Computed values

PET-MAD-S 1.6 (machine-learned potential) run on Nb2Ni3RhAl6 (I4mm), at 10 GPa (remark: without LO-TO splitting) finished: highest zone-center phonon frequency = 403 cm-1
HSE06 run on Ni2B (I4/mcm), +2.4% uniaxial strain along [001] (remark: without LO-TO splitting) finished: highest zone-center phonon frequency = 452 cm-1
BEEF-vdW run on TiSeTe (P-3m1) (remark: without LO-TO splitting) finished: highest zone-center phonon frequency = 281 cm-1
PBEsol run on PdCu2 (P-3m1) (remark: without LO-TO splitting) finished: highest zone-center phonon frequency = 246 cm-1
PET-OMat-S (machine-learned potential) run on Na2TlSbSe4 (I-42m) (remark: without LO-TO splitting) finished: highest zone-center phonon frequency = 240 cm-1
optPBE-vdW run on beta-mercuric sulfide, ε_biax = +3% in the (001) plane (remark: without LO-TO splitting) finished: highest zone-center phonon frequency = 152 cm-1; vs experimental value: HgS (F-43m): highest zone-centre phonon = 177 cm⁻¹ (film, optical spectra)
HSE06 run on CdZn3S2Te2 (Pm) (remark: without LO-TO splitting) finished: highest zone-center phonon frequency = 292 cm-1
r2SCAN run on La4SnSe3 (I4/mmm), uniaxial strain ∥ [100]: +1.6% (remark: without LO-TO splitting) finished: highest zone-center phonon frequency = 173 cm-1
HSE06 run on HfMo2Si2C5 (P3m1), at the lattice parameters of TiMo2Si2C5 (remark: without LO-TO splitting) finished: highest zone-center phonon frequency = 856 cm-1
BEEF-vdW run on 1T-zirconium ditelluride, uniaxial strain ∥ [11-20]: +3%, transverse dimensions constant (remark: without LO-TO splitting) finished: highest zone-center phonon frequency = 197 cm-1
r2SCAN run on LuO3 (Cmcm), ε_biax = -1% in the (001) plane (remark: without LO-TO splitting) finished: highest zone-center phonon frequency = 1193 cm-1
Stillinger-Weber (force field) run on Cd2Hg2ZnS5 (R3m), under biaxial strain of +1.5% in the (0001) plane, other dimensions fixed (remark: without LO-TO splitting) finished: highest zone-center phonon frequency = 427 cm-1
r2SCAN run on FeCu4S4 (I-42m), 1.5 GPa (remark: without LO-TO splitting) finished: highest zone-center phonon frequency = 381 cm-1
rVV10 run on Y3C2 (R-3m) (remark: without LO-TO splitting) finished: highest zone-center phonon frequency = 514 cm-1
PBEsol run on Mg3Zn2S3Se2 (R3m), -2.25% uniaxial strain along [1-100], other dimensions held (remark: without LO-TO splitting) finished: highest zone-center phonon frequency = 391 cm-1
HISS run on AuLiIn2O4 (P-6m2), 4 GPa (remark: without LO-TO splitting) finished: highest zone-center phonon frequency = 943 cm-1
r2SCAN run on ScInAlN3 (P3m1) (remark: without LO-TO splitting) finished: highest zone-center phonon frequency = 683 cm-1
r2SCAN run on rhombohedral perovskite potassium niobium oxide (remark: without LO-TO splitting) finished: highest zone-center phonon frequency = 591 cm-1; vs experimental value: highest zone-centre phonon = 600 cm⁻¹ (A1(TO) frequency)
PET-OMAD-S (machine-learned potential) run on La2Ge2Se (R-3m) (remark: without LO-TO splitting) finished: highest zone-center phonon frequency = 201 cm-1
PET-OMat-S (machine-learned potential) run on GeSiS2Se2 (C2) (remark: without LO-TO splitting) finished: highest zone-center phonon frequency = 496 cm-1
r2SCAN run on YTiN2 (R-3m) (remark: without LO-TO splitting) finished: highest zone-center phonon frequency = 593 cm-1
r²SCAN+D3(BJ) run on In4O4I3Br (Cm) (remark: without LO-TO splitting) finished: highest zone-center phonon frequency = 605 cm-1
PET-OMat-S (machine-learned potential) run on Au2AgZn (P4/mmm) (remark: without LO-TO splitting) finished: highest zone-center phonon frequency = 160 cm-1
EAM (force field) run on Co4Ti3Fe (Im-3m) (remark: without LO-TO splitting) finished: highest zone-center phonon frequency = 352 cm-1
PBEsol run on TiAg3 (P63/mmc), ε_biax = +1% in the (0001) plane (remark: without LO-TO splitting) finished: highest zone-center phonon frequency = 209 cm-1
MACE-MPA-0 (machine-learned potential) run on HfGeO4 (hafnium germanate) (C2221) (remark: without LO-TO splitting) finished: highest zone-center phonon frequency = 913 cm-1
r2SCAN run on RbMgH2F (P4/mmm), uniaxial strain ∥ [110]: +0.75% (remark: without LO-TO splitting) finished: highest zone-center phonon frequency = 1074 cm-1
MACE-MPA-0 (machine-learned potential) run on MnIr2 (Cmmm) (remark: without LO-TO splitting) finished: highest zone-center phonon frequency = 219 cm-1
r2SCAN run on BaGaInS4 (P4/nbm) (remark: without LO-TO splitting) finished: highest zone-center phonon frequency = 371 cm-1
PET-OMat-S (machine-learned potential) run on Ge2SSe3 (C2) (remark: without LO-TO splitting) finished: highest zone-center phonon frequency = 346 cm-1
r2SCAN run on hexagonal diamond Si (P63/mmc), -1.5% biaxial strain in the (10-10) plane (remark: without LO-TO splitting) finished: highest zone-center phonon frequency = 529 cm-1; vs experimental value: unstrained Si (4-layer polytype, P63/mmc): highest zone-centre phonon = 516 cm⁻¹ (powder, Raman at room temperature)
r2SCAN run on CaFe2As2 (P-3m1) (remark: not the ground state; without LO-TO splitting) finished: highest zone-center phonon frequency = 273 cm-1